DFT results

Task: estimate the DFT-r2SCAN result for SrCa3Pt2Pd intermetallic (R3m, no. 160) (R3m order with 25% unlike pairs).
Answer: volume 25.0 Å³ per atom

Task: estimate the PET-OMat-S (machine-learned potential) result for SiNi3Ge2 (P3m1, no. 156).
Answer: volume 13.6 Å³ per atom

Q: What does DFT-HSE06 give for rhombohedral KNbO3 (R3m)?
A: The volume is 13.0 Å³ per atom.
In the lab, KNbO3 (P4mm) shows a volume of 12.98 Å³/atom (diffraction).

Q: What does DFT-HSE06 give for KBiZr2O6 (R3)?
A: The volume is 14.4 Å³ per atom.